Simulation summary

Compound, Space group, System, Theory, Remark, Theoretical band-gap energy [eV], measured
Be4Se3O, P-43m, -2% uniaxial strain along [110], HSE06, -, 2.4, -
Na₂AcLuSe₄, P2/m, -, PBEsol, -, 1.9, -
MgSiO3, Pm-3m, -, HSE06, -, 4.4, "MgSiO3 (enstatite, Pbca): band gap = 8.8 eV (300 K, normal-incidence specular reflectance)"
InAl₂NP₂, Imm2, +1.5% isotropic strain within the (001) plane, HSE06, -, 1.8, -
TiReS₃Se, P3m1, -, r²SCAN+rVV10, -, 0.0, -
ordered Ir₂NiAl₀.₅In₂.₅, I4/mmm, -, LDA, -, 0.0, -
B2CSe, I-42d, on the lattice of B2CS, r2SCAN, -, 1.0, -
BiSeO, I4/mmm, "ε_[001] = -1%, uniaxial", HSE06, -, 1.0, -
YScInN₃, P3m1, -2.25% isotropic strain within the (101̄0) plane, WC, -, 1.0, -
Ba4Mg2CuAuSn4, Imm2, -, HSE12s, -, 0.0, -
MgHfCu₄, F4̄3m, -, LDA, -, 0.0, -
SrCu₂Sn₂, C2/m, "ε_[001] = +1%, uniaxial", PBEsol, -, 0.0, -
h-BN, P6₃/mmc, "ε_[11̄00] = +1.2%, uniaxial", B3PW91, -, 5.8, "unstrained BN (hexagonal, P63/mmc): band gap = 5.97 eV (bulk)"
YScAg₄, Cmmm, -, HSE12s, -, 0.0, -
Nb₃SeS₅, R3, -, r²SCAN+D3(BJ), -, 0.0, -
LaMnSi, P4/nmm, with the lattice vectors of LaMnGe, r2SCAN, doubtful: it relaxed to a cell whose proportions differ from the given one's by over 8%, 0.0, -
ordered InP₀.₄Sb₀.₆, Imm2, -, r²SCAN+D4, doubtful: the gap is so narrow that the bands may be crossed or inverted, 0.1, -
K2SeSO5, P1, -, evGW0@r²SCAN, -, 7.5, -
LiVF₆, C2/m, -, r²SCAN+D3(BJ), -, 3.4, -
Ga₄N₃As, P3m1, -, HSE12, -, 0.0, -
LaPdAuAg, R3m, -, HSE06, -, 0.0, -
beta-HfMo2O8, C2/c, -1.5% uniaxial strain along [100], HSE06, -, 4.4, -
CoRh3Sn8, P422, -, BEEF-vdW, -, 0.0, -
NbIrZn, P6̄2m, -, PBEsol+DMFT, -, 0.0, -
HfSiO₄, P6₃mc, -, optPBE-vdW, -, 4.4, HfSiO4 (amorphous): band gap = 6.0 eV
In3AlP2Sb2, P3m1, -, WC, -, 0.0, -
Ba₂CuO₂F₂, I4/mmm, sheared by +3.6% between the [110] and [001] axes, optB88-vdW, -, 0.0, -
Rh, -, -, r²SCAN-L, -, 0.0, "band gap = 0 eV (a metal, no gap)"
Mo₇Au, P4/mmm, -, mBEEF, -, 0.0, -
GaAl₂N₃, P3̄m1, at p = 12 GPa, HSE06, -, 4.7, "GaAl2N3 (alloy, P63mc): band gap = 4.87 eV (film, optical transmittance and reflectance)"
RuAsP, Pmn2₁, -, r2SCAN, -, 0.6, "RuAsP (phase not stated): optical gap = 0.8 eV (298 K, approximate, sintered powder, diffuse reflectance)"
ordered LaAl₀.₅Ga₀.₅, Amm2, with the lattice vectors of La₂AlSi, MS0, -, 0.0, -